DFT results

compound; symmetry; theory; result; observed
TmTe (thulium monotelluride); P-6m2, #187; r²SCAN; volume 28 Å^3/atom; TmTe (Fm-3m): volume 27.67 Å³/atom (diffraction)
MgB12H9; C2, #5; r²SCANh; "computed smallest direct gap 4.29 eV; volumetric mass density 1.04 g/cm^3; ΔE vs. competing phases -6 meV/atom"; -